crystal & space group & system & lab value & method & result \\
\hline
HfGeTi$_2$O$_8$ & #89 & at a pressure of 15 GPa & - & PBE & V/N 9.5 Å^3/atom \\
fcc Li & - & biaxially strained by +2% in the (111) plane & unstrained Li (Fm-3m): volume = 21.35 Å³/atom (diffraction) & PW91 & V/N 21.0 Å^3/atom \\
LiBiNb2O6 & P4/mmm & - & - & LDA & calculated VBM–CBM gap 0.00 eV \\
TiS$_2$ & - & two-dimensional (2D) nanosheet & - & HSE06 & ionization potential 6.23 eV \\
InHgO & P4/mmm & - & - & PBEsol & lowest zone-centre optic mode frequency (negative when imaginary) -118.0 cm-1 \\
MgBi$_2$SnO$_6$ & #8 & at the lattice parameters of MnBi$_2$SnO$_6$ & - & HSE06 & calculated VBM–CBM gap 3.76 eV \\
W$_3$MoS$_4$Te$_4$ & #156 & biaxially strained by -2% in the (0001) plane & - & PBE0 & calculated VBM–CBM gap 0.89 eV \\
MnFePd$_3$Ni$_3$ & #115 & ε_[110] = +1%, uniaxial & - & PBE & average transverse strain -0.287 % \\
SrIn$_2$Si$_2$ & #99 & - & - & PBEsol & crystallographic density D$_x$ 4.276 g/cm³; average nearest-neighbor distance 2.814 Å; lattice parameter a 4.410 Å; c-axis lattice parameter 7.457 Å; average of the 9 shortest interatomic distances from the Sr site 3.375 Å \\
Sr3HfTi2O9 & P4/mmm & at 5 GPa & - & r2SCAN & calculated VBM–CBM gap 2.32 eV \\
2H-SiC & #186 & ε_[1$\bar{1}$00] = -1.2%, uniaxial & - & GFN1-xTB (tight binding) & E$_{strained}$ − E$_{unstrained}$ 1.810 meV/atom; σ$_{uniaxial}$ (tensile > 0) -4.269 GPa \\
GeBr$_4$ & #215 & +4.5% biaxial strain in (001), no Poisson relaxation & - & LDA & E$_{strained}$ − E$_{unstrained}$ 5.183 meV/atom; direction-averaged in-plane stress σ$_{ip}$ (positive for tension) 0.486 GPa \\